Q: What does HSE06 give for MoZnAs$_2$ (R3m, rhombohedral)?
A: The calculated least direct gap is 0.87 eV, the density is 7.10 g/cm³ and the energy above competing phases is 161 meV/atom.

Task: estimate the r2SCAN result for PaOsSb$_3$ (Pbcm, orthorhombic).
Answer: density 11.06 g/cm³, energy above competing phases 56 meV/atom, cohesive energy 4.77 eV/atom and states at Fermi level 0.46 per eV per atom

Task: estimate the Boltzmann equation in PET-MAD, on a structure that the potential relaxed and DFT didn't result for Be4PtTe4 (P-43m) (temperature: 300).
Answer: share of the lattice thermal conductivity that is tunnelling between modes at 300 K by the Boltzmann equation in a learned potential 7.85 %, share of the heat-carrying phonons' scattering that is by four-phonon collisions at 300 K by the Boltzmann equation in a learned potential 15.6 %, free path beyond which half of the heat is carried at 300 K by the Boltzmann equation in a learned potential 9.1 nm, lattice thermal conductivity along a at 300 K by the Boltzmann equation in a learned potential 2.30 W/(m K), lattice thermal conductivity along b at 300 K by the Boltzmann equation in a learned potential 2.30 W/(m K) and lattice thermal conductivity along c at 300 K by the Boltzmann equation in a learned potential 2.30 W/(m K)

Q: What does HSE06 give for KMgAlAs$_2$ (Cccm, orthorhombic)?
A: The energy of formation is -0.73 eV per atom.

Q: What does r2SCAN give for barium nickelate (BaNiO3) (P63cm)?
A: The volume is 13.2 Å³ per atom.
In experiments on BaNiO3 (P63mc), the volume is 13.20 Å³/atom (diffraction).

Task: estimate the r2SCAN result for Zr$_6$InSb (Pm-3, cubic).
Answer: net moment 0.23 μB per atom

Task: estimate the r2SCAN+rVV10 result for Mo$_2$SiSe$_2$S$_4$ (P-3m1, trigonal) (temperature: 300).
Answer: lattice thermal conductivity along c at 300 K by the Boltzmann equation in r2SCAN 1.06 W/(m K)

Q: What does strained cells' levels (r2SCAN, without spin-orbit coupling) give for cubic scandium sesquioxide (temperature: 900, bands: hse06, carriers: electrons, doping: 19)?
A: The electrons' deformation potential is 0.7 eV.